r²SCAN run on Bi2O2Te in I4/mmm finished: length of lattice vector a = 3.992 angstrom, c lattice constant = 12.80 angstrom, calculated density = 9.406 g/cm3, mean nearest-neighbour (NN) spacing = 2.564 angstrom, mean separation ⟨d⟩ between oxygen and its 4 closest neighbors = 2.345 angstrom; vs experiment: a = 3.98, c = 12.7 Å (tetragonal layered)
r²SCAN run on Fe₄GaAl₅ in P4/mmm, point defect Li(Ga), 1 of 4 replaced (remark: doubtful) finished: substitutional energy = -1.58 eV
SOGGA run on Ta5MoN6 in P31m, As substituting for N (next to 5 Ta), 1 in 18 (remark: doubtful: it includes the strain energy of another functional's geometry) finished: substitutional energy = 6.19 eV
r²SCAN+SOC run on Ba₅AuAg₄ in P4/mmm finished: density of states N(E) averaged over approximately E_F ± 0.4 eV = 0.789 states/eV per atom
r²SCAN+rVV10 run on (11-20)-oriented CaAl2Si2-type BaMg₂As₂ surface in P-3m1, 8.9 Å thick film finished: specific surface energy = 0.86 J m⁻²
SevenNet-0 (machine-learned potential) run on Ta₃In in Pm-3n finished: E_f = 0.11 eV atom⁻¹
HSE run on Ga₆PAs₂Sb₃ in P1, point defect Sn(Sb) (site 3 of 3), 1 of 6 replaced (remark: doubtful: it includes the strain energy of another functional's geometry) finished: substitutional energy = 0.91 eV
HSEsol run on (100)-oriented Ba₃SiCl₂ surface in Immm, 9.4 Å thick film finished: E_vac − E_CBM = 1.94 eV
r²SCAN+rVV10 run on V₃CrSe₈ in R-3m (remark: doubtful: the cells may differ in a second way, such as a distortion that only some of them made, so their differences needn't come from the stated change) finished: density of states N(E) averaged over approximately E_F ± 0.4 eV = 0.515 states/eV per atom, spin polarization near the Fermi level = 75.06 %, largest atomic spin magnetic moment = 2.793 μ_B
MS-PBEl run on InAl₃As₂Sb₂ in R3m finished: calculated bandgap energy = 0.81 eV
r²SCAN+rVV10 run on CrPS₃Te in C2/m, two-dimensional structure, 2 layers thick finished: cleaving energy = 0.28 J m⁻²
HSE run on Ta2N in P-31m, Ba substituting for Ta, 1 in 18 finished: substitutional energy = 6.49 eV
r²SCAN+rVV10 run on Sr₃Al₂MoO₉ in P-3m1 (remark: doubtful: it includes the strain energy of another functional's geometry) finished: E_f = -3.19 eV atom⁻¹
TM run on BaFeCoP2 in I-4m2, neutral Ba vacancy, 25-atom cell, from the pure elements (remark: doubtful: it includes the strain energy of another functional's geometry) finished: energy of formation = 2.93 eV
GGA-PBEsol run on W₅S₇Se₃, two-dimensional structure (remark: doubtful) finished: ionisation energy = 5.44 eV
GGA-PBEsol run on Au₂AgIn in I-4m2 finished: density of states N(E) averaged over approximately E_F ± 0.2 eV = 0.292 states/eV per atom, Fermi-surface average of v_F = 10.90 10⁵ m/s, Hill shear modulus = 26.54 GPa, VRH-averaged elastic modulus E = 74.47 GPa, elastic stiffness constant C11 = 151.2 GPa, elastic stiffness constant C12 = 129.2 GPa